Calculated properties

crystal, symmetry, system, method, remark, result, observed
HfTa2W8, C2/m, -, r2SCAN+SOC, -, electronic density of states near the Fermi level (within about 0.4 eV) 0.499 states/eV per atom, -
ZrGeO4, I41/amd, -, PBEsol, -, a 6.707 Å; c-axis length 6.265 Å; density 5.370 g/cm^3; mean NN distance 1.813 Å, "a = 6.694, c = 6.265 Å (powder, X-ray diffraction)"
C5Cl3MnO5Sn, P21/c, +2% (001) biaxial strain, rVV10, -, effective mass of electrons 1.85 m₀, -
rock-salt SnSe, Fm-3m, -, TM, -, cell volume per atom 26 Å³/atom, volume = 27.27 Å³/atom (diffraction)
ordered GaInSe1.5Te1.5, P2/m, -, r²SCAN, doubtful: it includes the strain energy of another functional's geometry, enthalpy of formation -0.4 eV atom⁻¹, -
BaHfAs2O8, P-3m1, at the lattice parameters of BaHfP2O8, LMBJ, doubtful, effective mass of electrons 0.79 m₀, -
ordered CdSn0.5Ge0.5P1.5As0.5, Pc, -, r²SCAN, -, calculated energy gap 0.0 eV, -
NaGaSTe, Ima2, 4.5 GPa, HSE06, -, effective mass of electrons 0.29 m₀, -
rutile NiF2, -, -, PBEsol, not the ground state, hole conductivity effective mass (directional harmonic mean) 3.994 m₀; largest on-site spin moment 1.717 μ_B, "ordered moment = 2 μB (rutile, for Ni)"
Tl2NbBr2I4, I4/mmm, -, HSE06, "doubtful: a missing or small moment may come from starting with too little spin, or none", calculated energy gap 0.0 eV, -
CrVNbN3, I4mm, at the lattice parameters of CrTiNbN3, HSE06, doubtful, electronic density of states near the Fermi level (within about 0.2 eV) 0.243 states/eV per atom; near-EF spin polarization 16.29 %; largest on-site spin moment 2.937 μ_B, -
K4NiPdS4, C2/m, -, evGW0@PBEsol, -, calculated energy gap 1.9 eV, -
V5Se2S2, C2/m, "under biaxial strain of +3.6% in the (001) plane, other dimensions fixed", PBEsol, -, "electronic density of states near the Fermi level (within about 0.2 eV) 0.737 states/eV per atom; elastic strain energy 34.47 meV atom⁻¹; average in-plane normal stress (+ tensile, − compressive) 9.645 GPa", -
In4SiS3, P2/c, -, r2SCAN+D4, -, enthalpy of formation -0.5 eV atom⁻¹, -
Zr3O, R32, -, PBEsol, -, cell volume per atom 17 Å³/atom, Zr3O (R-3c): volume = 17.83 Å³/atom (diffraction)
NiAgCu6, P2/m, at 5 GPa, PBEsol, -, electronic density of states near the Fermi level (within about 0.2 eV) 0.359 states/eV per atom, -